Calculated properties

Y3Au2 (Cmmm) | PBEsol (remark: without LO-TO splitting) | ω_max(Γ) 164 cm⁻¹
Ca2PtZn (Amm2) | HSE06 (remark: without LO-TO splitting) | ω_max(Γ) 205 cm⁻¹
PbCdSSe (P63mc), on the lattice of HgCdSSe | BEEF-vdW (remark: without LO-TO splitting) | ω_max(Γ) 312 cm⁻¹
MnRhPtAl (F-43m), on the lattice of MnCoPtAl | PBEsol (remark: without LO-TO splitting) | ω_max(Γ) 327 cm⁻¹
In2BNP2 (Cm), -1.5% uniaxial strain along [001] | r2SCAN (remark: without LO-TO splitting) | ω_max(Γ) 930 cm⁻¹
TaRuO4 (Cmmm) | HSE06 (remark: without LO-TO splitting) | ω_max(Γ) 821 cm⁻¹
Zr6CN5 (P-31m) | PET-MAD-S 1.6 (machine-learned potential) (remark: without LO-TO splitting) | ω_max(Γ) 652 cm⁻¹
Sc2AlP (Cmcm) | r2SCAN (remark: without LO-TO splitting) | ω_max(Γ) 421 cm⁻¹
Ru3As7P5 (P1), +2% uniaxial strain along [010] | PBEsol (remark: without LO-TO splitting) | ω_max(Γ) 419 cm⁻¹
HgGa2S2Se2 (C2), at 1 GPa | PBEsol (remark: without LO-TO splitting) | ω_max(Γ) 347 cm⁻¹
ordered Hf0.75Zr0.25O2 (P-4m2) | r2SCAN (remark: without LO-TO splitting) | ω_max(Γ) 672 cm⁻¹
AlAs (Pa-3) | PBEsol (remark: without LO-TO splitting) | ω_max(Γ) 345 cm⁻¹ [measured: AlAs (zinc blende, F-43m): highest zone-centre phonon 363 cm⁻¹ (Raman)]